Compound, Symmetry, Case, lab value, Functional, Calculated band gap [eV]
rock salt AgCl(001) slab, -, 16.3-Å-thick slab, bulk AgCl (Fm-3m): band gap = 3.0 eV, HSE06@PBE, 2.47
Bi2SeSI2, Pmc21, -, -, GW (G0W0@PBE), 2.34
RuCoSi2, -, "(001) film, about 9 Å thick, with Pd for the outermost Ru", -, LDA, 0.00
Si7C, P-43m, -, -, optB88-vdW, 0.00